How well do first-principles methods describe TlCoCl3 (P63/mmc)?

### Lattice constant c
| source | value | notes |
|---|---|---|
| r2SCAN | 5.917 Å | calculated |
| PBEsol | 5.692 Å | calculated |
| measured | 5.981 Å | X-ray powder photographs |

### Lattice constant a
| source | value | notes |
|---|---|---|
| r2SCAN | 6.918 Å | calculated |
| PBEsol | 6.775 Å | calculated |
| measured | 6.907 Å | X-ray powder photographs |